Calculated properties

Task: estimate the PET-MAD-S 1.6 (machine-learned potential) result for ordered CdS$_{0.8}$Te$_{0.2}$ (space group #160).
Answer: elastic constant C44 13.50 GPa, Poisson's ratio (Hill average) 0.372, longitudinal speed of sound in a polycrystal 3.867 km/s, transverse speed of sound in a polycrystal 1.747 km/s and elastic Debye temperature 195.3 K

Task: estimate the DFT (LDA) result for CaCdF4 (space group P4/mmm) (+0.8% biaxial strain in the (100) plane) (remark: doubtful; without LO-TO splitting).
Answer: top optical phonon 402 cm⁻¹

Task: estimate the B3LYP result for scandium tantalate (space group #115).
Answer: theoretical band gap 4.39 eV

Task: estimate the DFT-PBEsol result for ordered Co$_{2}$Hf$_{0.5}$Ti$_{0.5}$Si$_{2}$ (space group #65) (remark: doubtful: it includes the strain energy of another functional's geometry).
Answer: energy of formation -0.74 eV per atom

Task: estimate the DFT-r2SCAN result for rock-salt barium selenide.
Answer: Poisson's ratio (Hill average) 0.250, longitudinal speed of sound in a polycrystal 3.779 km/s, transverse speed of sound in a polycrystal 2.182 km/s and elastic Debye temperature 216.5 K

Q: What does DFT-PBE give for ordered Zr$_{0.2}$Ti$_{0.8}$N (space group #71) (at 1.5 GPa)?
A: The density of states within about 0.2 eV of the Fermi level is 0.398 states/eV per atom.

Task: estimate the MACE-MPA-0 (machine-learned potential) result for W3Pt2Si4 (space group C2/m).
Answer: shear modulus (Hill average) 80.06 GPa, Young's modulus (Hill average) 217.3 GPa, Poisson's ratio (Hill average) 0.357, longitudinal speed of sound in a polycrystal 5.166 km/s, transverse speed of sound in a polycrystal 2.435 km/s and elastic Debye temperature 335.3 K

Q: What does HSE06+D3(BJ) give for magnesium tin nitride (space group #156) (on the lattice of MgGeN2)?
A: The theoretical band gap is 1.51 eV.
Measurements on unstrained MgSnN2 (alloy, Fm-3m) find a band gap of 2.3 eV.